Computed values

- CaSiI4 [P21/m]: r2SCAN+rVV10 cell volume per atom 37.1 A^3/atom
- Sn<sub>2</sub>Cu<sub>4</sub>Sr [I4/mcm]: DFT (r2SCAN) cell volume per atom 18.5 A^3/atom
- NaAg2BiCl6 [R-3]: r2SCAN+rVV10 cell volume per atom 25.6 A^3/atom
- hexagonal LaO<sub>3</sub>H<sub>3</sub>: DFT (r2SCAN) cell volume per atom 10.2 A^3/atom
- ZnCd<sub>2</sub>TeO<sub>6</sub> [R3]: r2SCAN+rVV10 cell volume per atom 12.2 A^3/atom
- NO3Br [P21]: r2SCAN+D4 cell volume per atom 17.3 A^3/atom
- CoGe [P6/mmm]: DFT (r2SCAN) cell volume per atom 13.5 A^3/atom
- IrCa<sub>4</sub>N<sub>3</sub> [P2<sub>1</sub>/m]: r2SCAN+rVV10 cell volume per atom 17.8 A^3/atom
- TlInB<sub>2</sub>O<sub>6</sub> [R-3]: hybrid DFT (HSE06) cell volume per atom 10.9 A^3/atom
- BiOF [Pnma]: DFT (r2SCAN) cell volume per atom 14.6 A^3/atom; vs lab value: BiOF (P4/nmm): volume = 14.66 Å³/atom (diffraction)
- AlLiNa<sub>2</sub>F<sub>6</sub> [I4<sub>1</sub>22]: r2SCAN+rVV10 cell volume per atom 11.4 A^3/atom; vs lab value: AlLiNa2F6 (P21/c): volume = 10.63 Å³/atom (293 K, diffraction)
- PbRh<sub>3</sub>Mg<sub>3</sub> [R-3m]: DFT (r2SCAN) cell volume per atom 17.6 A^3/atom
- CsAg2VO4 [I-42m]: DFT (r2SCAN) cell volume per atom 16.7 A^3/atom
- K<sub>2</sub>PdC<sub>4</sub>N<sub>4</sub> [C2/m]: hybrid DFT (HSE06) cell volume per atom 21.5 A^3/atom; vs lab value: K2PdC4N4 (P21/c): volume = 20.44 Å³/atom (diffraction)
- LiSmSe2 [P3m1]: r2SCAN+rVV10 cell volume per atom 26.2 A^3/atom
- In<sub>3</sub>Li<sub>2</sub> [P4/mmm]: DFT (r2SCAN) cell volume per atom 20.8 A^3/atom
- TaTiInO<sub>6</sub> [P4<sub>2</sub>nm]: DFT (r2SCAN) cell volume per atom 11.6 A^3/atom
- HgPd2Se3 [R-3m]: r2SCAN+rVV10 cell volume per atom 23.9 A^3/atom
- K<sub>3</sub>BAs<sub>2</sub> [C2/c]: r2SCAN+rVV10 cell volume per atom 30.3 A^3/atom
- rankinite (Ca<sub>3</sub>Si<sub>2</sub>O<sub>7</sub>): DFT (r2SCAN) cell volume per atom 13.4 A^3/atom; vs lab value: volume = 13.51 Å³/atom (diffraction)
- GaNb<sub>4</sub>ScSi<sub>3</sub> [Pc]: DFT (r2SCAN) cell volume per atom 16.5 A^3/atom
- PbIn<sub>4</sub>Sr<sub>3</sub> [Cmcm]: r2SCAN+rVV10 cell volume per atom 31.0 A^3/atom
- CsBSe<sub>2</sub> [P-6]: r2SCAN+rVV10 cell volume per atom 39.4 A^3/atom
- KBr<sub>2</sub> [I4/mmm]: r2SCAN+rVV10 cell volume per atom 34.7 A^3/atom
- HgMgPO<sub>4</sub> [P-1]: DFT (r2SCAN) cell volume per atom 13.7 A^3/atom
- ZnKH<sub>3</sub> [Pm-3m]: DFT (r2SCAN) cell volume per atom 11.1 A^3/atom
- YRh2Si2 [I4/mmm]: DFT (r2SCAN) cell volume per atom 16.2 A^3/atom
- BeCaAsF [R-3m]: DFT (r2SCAN) cell volume per atom 16.1 A^3/atom
- HfOF<sub>2</sub> [R-3m]: DFT (r2SCAN) cell volume per atom 15.8 A^3/atom
- RuSc<sub>2</sub>NiTe<sub>2</sub> [I-42d]: r2SCAN+rVV10 cell volume per atom 19.5 A^3/atom
- V<sub>2</sub>NaRb<sub>3</sub>O<sub>7</sub> [C2/m]: DFT (r2SCAN) cell volume per atom 17.5 A^3/atom
- CdKSb [P2<sub>1</sub>3]: DFT (r2SCAN) cell volume per atom 36.5 A^3/atom